First-principles data

| Compound | Space group | Case | Theory | Remark | Result | lab value |
|---|---|---|---|---|---|---|
| ordered In0.5Al0.5Cl2 | I4_1/a | - | HSE06 hybrid DFT | - | calculated electronic band gap 4.91 eV | - |
| CsIn3Br6 (012) | Pnnm | - | r2SCAN+rVV10 | - | surface energy σ 0.19 J/m^2 | - |
| NaAl(CO3)(OH)2 | Imma | - | r2SCAN meta-GGA | - | formation enthalpy -1.97 eV/atom | formation enthalpy -1964 kJ/mol (dawsonite, 298.15 K) |
| Ta4PdPb | P4/nmm | - | r2SCAN+rVV10 | - | formation enthalpy -0.03 eV/atom | - |
| Na3ScF6 (sodium hexafluoroscandate) | P2_1/c | - | r2SCAN+rVV10 | - | atomic volume 12.7 Å3/atom | volume 13.20 Å³/atom (diffraction) |
| CaNdAlO4 | Cmmm | - | HSE06 hybrid DFT | 4f levels left out | calculated electronic band gap 4.71 eV | - |
| Pt2GaGeSe8 | C2/m | - | r2SCAN+D4 | the magnetic order is undecided | largest atom-resolved magnetic moment 0.26 μ_B; saturation magnetization 0.03 T; magnitude of the spin polarization at the Fermi level 52 %; energy gain of the FM state over the most stable alternative spin configuration -1 meV per magnetic atom | - |
| Ag2SiS3 | Cmc21 | - | r2SCAN+rVV10 | - | atomic volume 20.9 Å3/atom | - |
| Be2CO4 | R-3 | - | an optimally tuned hybrid (PBE-based) | - | calculated energy difference ΔEg between the smallest direct and fundamental band gaps using the optimally tuned (OT) hybrid 0.06 eV; tuned fraction of short-range exact exchange 35.2 %; Wannier spread Ω of the orbital used for tuning 1.40 Å² | - |
| Ba2SmGaS5 | Ima2 | - | r2SCAN meta-GGA | - | formation enthalpy -2.01 eV/atom | - |
| La5Ge3 | P6_3/mcm | - | r2SCAN+rVV10 | the magnetic order is undecided | magnetic moment 0.18 Bohr magnetons per atom | - |
| Rh3Pt4As10P4 | P2_1/c | - | r2SCAN meta-GGA | - | magnetic moment 0.00 Bohr magnetons per atom | - |
| AgZn7Al7GeP8S8 | R3m | - | r2SCANh | - | magnetic moment 0.00 Bohr magnetons per atom | - |
| Ni35IrTe24 | Pm | - | r2SCAN meta-GGA | - | G 35 GPa; tensile modulus 91 GPa | - |
| BaZnO2 (barium zincate) | Cmcm | - | HSE06 hybrid DFT | - | magnetic moment 0.00 Bohr magnetons per atom | - |
| Co3Cu4 | I4/mmm | - | r2SCAN meta-GGA | - | formation enthalpy 0.05 eV/atom | - |
| Sc4C3 (310) | I-43d | - | r2SCAN+rVV10 | may be polar | surface energy σ 2.17 J/m^2 | - |
| CaLuYO4 | Pnma | - | r2SCAN meta-GGA | - | calculated electronic band gap 3.90 eV | - |
| KLi8Ba15Sc8Si16 | P1 | - | r2SCAN+rVV10 | - | ρ_calc 3.61 g/cm3; decomposition energy (negative if stable) 21 meV per atom; cohesive energy 3.83 eV/atom; total density of states (TDOS) at EF 0.13 per eV per atom | - |
| Sc2W3O12 | P213 | - | r2SCAN meta-GGA | - | bulk modulus 44 GPa | - |
| CsIr2Si2 | I4/mmm | treated as non-magnetic | r2SCAN+rVV10 | - | formation enthalpy -0.47 eV/atom | - |
| Bi2CoIrSe2 | P21 | (001) surface | RPBE | - | DFT (RPBE) adsorption energy for H* -0.08 eV | - |
| Hf2Al3C4 | P6_3/mmc | - | r2SCAN meta-GGA | - | G 169 GPa; tensile modulus 398 GPa | - |
| Cm2MoO6 | C2/c | - | r2SCAN+U | - | G 50 GPa; tensile modulus 130 GPa | - |